{"formula": "Sr3CdIrO6", "sg": "#167", "case": "+1.6% biaxial strain in the (0001) plane", "xc": "DFT-PBE", "remark": "doubtful", "electronic DOS in a window of about ±0.4 eV centered on the Fermi energy [states/eV per atom]": 0.343, "electron spin polarization in an energy window around E_F [%]": -47.16}
{"formula": "ordered Ga0.5Al0.5P0.75As0.25", "sg": "#8", "case": "+1.5% uniaxial strain along [001], other dimensions held", "xc": "DFT-PBE", "computed direct band gap [eV]": 1.083}
{"formula": "VWO5", "sg": "Pmm2", "xc": "DFT-PBE", "total magnetic moment per atom [μB per atom]": 0.09}
{"formula": "ScNbO4", "sg": "#115", "xc": "MACE-MPA-0 (machine-learned potential)", "remark": "without LO-TO splitting", "highest-frequency Γ mode without LO–TO splitting [cm⁻¹]": 613}
{"formula": "CoCuAl4", "sg": "P4/mmm", "case": "on the lattice of IrCuAl4", "xc": "TPSS", "electronic DOS in a window of about ±0.2 eV centered on the Fermi energy [states/eV per atom]": 0.528}
{"formula": "scheelite SrWO4", "sg": "#88", "case": "at 6 GPa", "xc": "DFT-HSE06", "computed direct band gap [eV]": 5.842}
{"formula": "K2WBr3I3", "sg": "#160", "xc": "RPBE", "electronic DOS in a window of about ±0.2 eV centered on the Fermi energy [states/eV per atom]": 1.046}
{"formula": "ordered Hf0.5Ti0.5I4", "sg": "#3", "case": "-0.5% uniaxial strain along [010]", "xc": "PBE+D3(BJ)", "cell length a [Å]": 6.905, "lattice parameter b [Å]": 8.199, "cell length c [Å]": 7.069, "density [g cm⁻³]": 5.424, "mean nearest-neighbour (NN) spacing [Å]": 2.713, "shortest I–neighbor distance in the first coordination shell [Å]": 2.582}
{"formula": "La2NiTi3O10", "sg": "#119", "xc": "DFT-PBEsol", "cell length a [Å]": 3.786, "cell length c [Å]": 25.81, "density [g cm⁻³]": 5.745, "mean nearest-neighbour (NN) spacing [Å]": 1.972}
{"formula": "ordered Mg0.25Zn0.75O", "sg": "#8", "xc": "DFT-PBEsol", "hole effective mass m_h* harmonically averaged over directions [mₑ]": 0.634}
{"formula": "ordered ZnSe0.5Te0.5", "sg": "#38", "xc": "DFT-PBE", "atomic volume [Å³ per atom]": 23.6}
{"formula": "InVP2I2", "sg": "#187", "xc": "PBE+D3(BJ)", "electronic DOS in a window of about ±0.2 eV centered on the Fermi energy [states/eV per atom]": 0.460}
{"formula": "ordered In0.75Al0.25N", "sg": "#160", "xc": "MACE-MPA-0 (machine-learned potential)", "atomic volume [Å³ per atom]": 14.7}
{"formula": "Na2SeO3", "sg": "#150", "case": "+0.75% biaxial strain in the (0001) plane", "xc": "PET-OMat-S (machine-learned potential)", "elastic strain energy [meV atom⁻¹]": 0.553, "direction-averaged in-plane stress σ_ip (positive for tension) [GPa]": 0.756}
{"formula": "ZrS2", "case": "two-dimensional structure", "xc": "DFT-PBEsol", "valence band maximum below the vacuum level [eV]": 6.37}
{"formula": "WSSe", "sg": "Cm", "case": "+3% uniaxial strain along [010]", "xc": "GW (G₀W₀@PBE)", "computed electronic band gap [eV]": 1.21, "expt.": "WSSe (P3m1): optical gap = 1.89 eV (film, 1 layer, 4 K, reflectance contrast and photoluminescence)"}
{"formula": "CdSiSb2", "sg": "P4/mmm", "case": "on the lattice of ZnSiSb2", "xc": "PBE+SOC", "remark": "doubtful", "average v_F [10⁵ m/s]": 9.382}
{"formula": "ErLiH2F2", "sg": "R3m", "case": "at 8 GPa", "xc": "PET-OMat-S (machine-learned potential)", "atomic volume [Å³ per atom]": 10.6}
{"formula": "Pb3PdVO6", "sg": "#167", "xc": "PBE+U", "cell length a [Å]": 10.13, "cell length c [Å]": 11.09}
{"formula": "CuBiCl4", "sg": "#65", "xc": "rVV10+U", "computed direct band gap [eV]": 1.904}
{"formula": "cubic Li3Bi", "sg": "Fm-3m", "case": "-2.25% uniaxial strain along [111], other dimensions held", "xc": "DFT-r2SCAN", "remark": "without LO-TO splitting", "highest-frequency Γ mode without LO–TO splitting [cm⁻¹]": 342}
{"formula": "ordered NbW0.5Mo0.5S4", "sg": "#156", "xc": "PBE+D3(BJ)", "cell length a [Å]": 3.223, "cell length c [Å]": 23.97, "density [g cm⁻³]": 5.561, "mean nearest-neighbour (NN) spacing [Å]": 2.433}
{"formula": "orthorhombic FeS2", "xc": "DFT-r2SCAN", "density [g cm⁻³]": 4.927, "mean nearest-neighbour (NN) spacing [Å]": 2.220, "cell length a [Å]": 4.431, "lattice parameter b [Å]": 5.401, "cell length c [Å]": 3.379, "mean distance between the sulfur site and the 4 closest atoms [Å]": 2.234, "expt.": "density = 4.92 g/cm³ (marcasite, specific gravity), a = 4.447, b = 5.429, c = 3.385 Å (marcasite, single crystal, 160 K, Pnnm setting, single-crystal X-ray diffraction, on the paper's own axes)"}
{"formula": "ZnSnF6", "sg": "Pm", "case": "-4.5% biaxial strain in the (100) plane, other dimensions held", "xc": "PBE0@PBE", "computed direct band gap [eV]": 5.086}